formula, space group, theory, least direct gap by evGW0 [eV], experimental value
Mg₂HgTe₃, No. 9, evGW0 from r²SCAN, 2.64, -
SrHfGeO5, C2/c, evGW0 from r²SCAN, 6.64, -
MgSnP₂, No. 122, evGW0 from r²SCAN, 2.38, -
2H delafossite AgInO₂, -, evGW0 from r²SCAN, 2.88, "AgInO2 (3-layer polytype, R-3m): smallest direct gap = 3.0 eV (powder, diffuse reflectance)"
NaGe₂N₃, No. 36, evGW0 from r²SCAN, 4.83, -
double perovskite Ba₂ScTaO₆, -, evGW0 from r²SCAN, 5.50, "band gap = 4.66 eV (powder, diffuse reflectance)"
ordered Hf₀.₅Zr₀.₅O₂, No. 65, evGW0 from r²SCAN, 6.11, -
Ga₄SnSb₂Te, No. 121, evGW0 from r²SCAN, 0.67, -